crystal, space group, expt., theory, result
ordered PdI₂.₅Br₀.₅, "Cc, #9", -, r2SCAN+rVV10, formation energy -0.22 eV atom⁻¹
HgSiTe₃, "C2/m, #12", -, hybrid DFT (HSE06), calculated bandgap energy 0.86 eV
L21 Co₂FeIn, -, -, DFT (PBE), formation energy 0.08 eV atom⁻¹
EuCu₂Sb₂, "P4/nmm, #129", "ordered moment 7.08 μB (for Eu, 0.4 K, neutron powder diffraction)", DFT (r2SCAN), "max. atomic moment 6.87 Bohr magnetons; magnetic polarization J 0.00 T; absolute DOS spin polarization at EF 0.0 %; lowest energy among non-FM spin configurations, referenced to FM -1 meV per magnetic atom"
TlGeI₃, "R3c, #161", -, DFT (r2SCAN), calculated bandgap energy 1.69 eV
CsRb₂BiF₆, "R3, #146", -, DFT (r2SCAN), ρ_calc 4.46 g/cm^3; energy relative to the most stable decomposition products 20 meV/atom; cohesive energy Ec 3.79 eV atom⁻¹
Li₂PdO₂, "P4̄m2, #115", Li2PdO2 (phase not stated): density 4.87 g/cm³ (orthorhombic), DFT (r2SCAN), ρ_calc 5.17 g/cm^3; energy relative to the most stable decomposition products 107 meV/atom; cohesive energy Ec 3.98 eV atom⁻¹
RbNiO, "Cmcm, #63", -, DFT (r2SCAN), "max. atomic moment 0.62 Bohr magnetons; magnetic polarization J 0.00 T; lowest energy among non-FM spin configurations, referenced to FM -9.9 meV per magnetic atom"
YCo2, P63/mmc, -, DFT (PBE), formation energy -0.17 eV atom⁻¹
KCr₃S₃, "P6₃/m, #176", -, DFT (r2SCAN), ρ_calc 3.33 g/cm^3; energy relative to the most stable decomposition products 9 meV/atom; cohesive energy Ec 3.86 eV atom⁻¹
K₃Au₃BiSb, "R3m, #160", -, DFT (r2SCAN), net spin moment 0.00 μ_B/atom
Cs2SrPbSn3, Pmn21, -, DFT (r2SCAN), ρ_calc 5.03 g/cm^3; energy relative to the most stable decomposition products 68 meV/atom; cohesive energy Ec 2.68 eV atom⁻¹
Ba₂EuBiO₆, "P1̄, #2", -, the free ion's multiplets, effective magnetic moment of the free f ion at 300 K 3.1 Bohr magnetons
V₃In, "P6₃/mmc, #194", -, DFT (PBE), ρ_calc 7.05 g/cm^3; cohesive energy Ec 4.47 eV atom⁻¹; electronic DOS g(EF) 1.40 per eV per atom
GdAg₂, "Imma, #74", -, r2SCAN+rVV10, "max. atomic moment 7.27 Bohr magnetons; magnetic polarization J 1.37 T; absolute DOS spin polarization at EF 9 %; lowest energy among non-FM spin configurations, referenced to FM 5 meV per magnetic atom"
RbAgUSe₃, "Cmcm, #63", -, r2SCAN+rVV10, "max. atomic moment 2.00 Bohr magnetons; magnetic polarization J 0.00 T; lowest energy among non-FM spin configurations, referenced to FM -5 meV per magnetic atom"
CsCaAs, "P4/nmm, #129", -, DFT (r2SCAN), calculated bandgap energy 2.00 eV
Fe₂(NH₃)₂O₃, "R32, #155", -, DFT (r2SCAN), "max. atomic moment 3.46 Bohr magnetons; magnetic polarization J 0.00 T; lowest energy among non-FM spin configurations, referenced to FM -462 meV per magnetic atom"
BaEu2Au2As2, Immm, -, DFT (PBE), net spin moment 1.97 μ_B/atom
Cs₄FeO₂I₂, "Immm, #71", -, r2SCAN+rVV10, formation energy -1.52 eV atom⁻¹
osmium disilicide, "C2/m, #12", "OsSi2 (orthorhombic, Cmce): density 9.66 g/cm³", DFT (r2SCAN), ρ_calc 9.65 g/cm^3; cohesive energy Ec 6.23 eV atom⁻¹; electronic DOS g(EF) 0.09 per eV per atom
Na₂PdTe₂, "C2/m, #12", -, DFT (r2SCAN), calculated direct band gap 1.08 eV
potassium metathioborate, "C2/c, #15", -, DFT (r2SCAN), net spin moment 0.00 μ_B/atom
lithium chromite, "R3m, #160", -, r2SCAN+rVV10, net spin moment 0.00 μ_B/atom